Calculated properties

DFT-r2SCAN predicts that Cs8 Te3 in #221 has a net moment of 0.00 μB/atom.
DFT-HSE06 gives Lu2 O4 Sr1 in #10 a calculated band gap of 4.50 eV.
PBE+U gives La2CoIrO6 in P21/c a calculated band gap of 0.00 eV. Experimentally, La2CoIrO6 (P21/c) has a band gap of 0.26 eV (thermal activation of resistivity).
DFT-PBE predicts that CsPrTe2 in R-3m has a volume of 43.0 Å³/atom.